Computed values

PtCuAl (I4mm), at 9 GPa by DFT (PBEsol) -> unit-cell edge length a 3.031 Å, c lattice constant 8.367 Å, mass density 12.34 g cm⁻³, mean nearest-neighbour (NN) spacing 2.516 Å, minimum first-shell distance around Pt 2.549 Å, first-shell Pt bond distance (max.) 3.031 Å
CrN3NbTi (No. 156), (0001) plane strained biaxially by -3% by PET-OMat-S (machine-learned potential) -> mean atomic volume 10 Å³/atom
GaN2Sc (No. 166), (10-10) plane strained biaxially by +0.5% by GW (G0W0 from PBE) -> calculated min. direct gap 3.663 eV
Al2AsBi (No. 115) by PBE+D3(BJ) -> B_0 56 GPa
rock-salt LaSb, at a pressure of 2 GPa by AM05 -> mean atomic volume 33 Å³/atom; vs lab value: LaSb (Fm-3m) at ambient pressure: volume = 34.17 Å³/atom (diffraction)
Na2O3Zn2 (No. 96) by GLLB-SC -> conduction-band effective mass 0.36 m0
CoCuNi2 (No. 216) by SevenNet-l3i5 (machine-learned potential) (remark: without LO-TO splitting) -> maximum zone-center phonon frequency (no LO-TO splitting) 273 1/cm
PtS6Se2Sn3 (No. 8) by DFT (PBEsol) -> conduction-band effective mass 0.55 m0
OZn by GW (G0W0 from PBE) -> calculated min. direct gap 1.867 eV; vs lab value: band gap = 3.4 eV (298 K)
AlGaNSb (No. 25) by r2SCAN meta-GGA -> mean atomic volume 19 Å³/atom
Hf2O6Zr (No. 71) by PBE0 -> calculated band gap 6.0 eV
rock-salt AsLa (No. 225), (110) plane strained biaxially by -1.5% by BLYP -> mean atomic volume 31 Å³/atom; vs lab value: unstrained AsLa (Fm-3m): volume = 28.72 Å³/atom (diffraction)
TaNbCN (C2) by DFT-LDA -> mean atomic volume 11 Å³/atom
S3SeSn2, two-dimensional structure, +3% in-plane biaxial strain by HSE06@PBE (remark: doubtful) -> E_vac − E_CBM 5.0 eV
AsBInP (No. 25) by DFT (PBEsol) -> mean atomic volume 19 Å³/atom
GaInS2 (No. 187) by r2SCAN meta-GGA -> conduction-band effective mass 0.18 m0
AlInN3Y (No. 156) by GW (G0W0 from PBE) -> calculated band gap 2.3 eV
TiMoN2 (P4/mmm) by DFT (PBEsol) -> density of states N(E) averaged over approximately E_F ± 0.2 eV 0.566 states/eV per atom, Fermi-surface average of v_F 5.513 10⁵ m/s
MnI2, sheet, -2% uniaxial strain along a shortest lattice vector by DFT (PBE) (remark: doubtful) -> conduction-band effective mass 0.88 m0
MgZnO2 (R3m), -2.25% biaxial strain in the (10-10) plane by AM05 (remark: without LO-TO splitting) -> maximum zone-center phonon frequency (no LO-TO splitting) 561 1/cm
AuCu5Sn6 (No. 164), under uniaxial strain of -0.75% in the [0001] direction by r2SCAN meta-GGA -> mean atomic volume 19 Å³/atom
CdTe, under uniaxial strain of +0.5% in the [001] direction by SCAN -> E(ε) − E(0) 0.041 meV/atom, longitudinal stress in uniaxial tension (+) or compression (−) 0.128 GPa
AsNbPTa (No. 44), (001) plane strained biaxially by +1.5% by vdW-DF -> calculated band gap 0.0 eV
Fe2NiPt (No. 65), under uniaxial strain of -3% in the [001] direction by EAM (force field) -> mean atomic volume 12 Å³/atom